First-principles data

Formula, Space group, Case, experiment, Theory, Remark, Result
AgCoTe4, #10, -, -, HISS, -, lowest optical phonon at the zone centre (negative if imaginary) 63.12 cm⁻¹
CuGe2P3, #44, -, "CuGe2P3 (sphalerite, F-43m): Debye temperature = 710 K (calorimetric, high-temperature limit, approximate, from heat capacity at 180-550 K, heat flow calorimetry)", r2SCAN, -, elastic Debye temperature 449.5 K
Ge2S3, #166, -, -, r2SCAN+rVV10, -, lowest optical phonon at the zone centre (negative if imaginary) 63.20 cm⁻¹
Au3AgTeSe, #8, -, -, rVV10, -, volume 26.6 Å³ per atom
SnIn2Al2O8, #12, -, -, PBEsol, -, mean electronic relative permittivity 3.700; long-wavelength refractive index (mean over directions) 1.923
Zn2MgO3, P-3m1, -, -, r2SCAN, -, volume 9.6 Å³ per atom
Al3NiAg2, #123, -, -, HSE06, -, energy of formation -0.25 eV per atom
Pb3CdSeTe3, #160, -, -, AM05, doubtful: it includes the strain energy of another functional's geometry, energy of formation -0.38 eV per atom
Mg2NiRh, #123, -, -, PBEsol, -, energy of formation -0.28 eV per atom
FeGeN2, P63/mmc, -, -, r2SCAN, -, net moment 0.53 μB per atom
Au2Mg2Ca, #139, -, -, MACE-MPA-0 (machine-learned potential), -, volume 22.8 Å³ per atom
ordered AlP0.75As0.25, #38, under biaxial strain of -3% in the (010) plane, -, PET-OMat-S (machine-learned potential), -, mean lattice thermal conductivity at 300 K 46.15 W/(m K); mean lattice thermal conductivity at 300 K with a single isotope of each element 46.15 W/(m K)
AlB5N6, P3m1, +1.5% biaxial strain in the (0001) plane, -, DD-RSH-CAM, -, theoretical smallest direct gap 7.504 eV
AsSBr, #2, at 2 gigapascals, -, PET-OMat-S+D3(BJ) (machine-learned potential), without LO-TO splitting, top optical phonon 340 cm⁻¹
CuSiAsS, #160, -, -, LDA, doubtful: the gap is so narrow that the bands may be inverted, hole mass (harmonic mean over directions) 0.308 m_e
In3GaN3As, #156, -, -, SCAN, -, volume 17.0 Å³ per atom
PbRhTiLi, #216, -, -, AM05, -, lowest optical phonon at the zone centre (negative if imaginary) 161.1 cm⁻¹; mean electronic relative permittivity 22.68; long-wavelength refractive index (mean over directions) 4.763; birefringence (extraordinary less ordinary index) 0.000
KSe, #194, -, -, PET-OMat-S (machine-learned potential), without LO-TO splitting, top optical phonon 246 cm⁻¹
chalcopyrite MgSiAs2, I-42d, at 1 GPa, MgSiAs2 (I-42d) at ambient pressure: band gap = 1.83 eV, B1WC, -, theoretical band gap 1.85 eV
Ag3Pt, #221, -, -, PBEsol, -, energy of formation 0.01 eV per atom
Ga2CoNb, #123, -, -, HSE12s, doubtful, volume 15.0 Å³ per atom
PdLiKCl6, #149, -, -, PBEsol, -, energy of formation -1.14 eV per atom
LaP2O4I, #123, -, -, PBEsol, -, energy of formation -1.53 eV per atom
Cd2Hg2Se3Te, P3m1, -, -, PBEsol, -, shear modulus (Hill average) 13.70 GPa; Young's modulus (Hill average) 37.53 GPa; elastic constant C11 67.10 GPa; elastic constant C12 41.97 GPa; elastic constant C13 33.92 GPa; elastic constant C33 79.00 GPa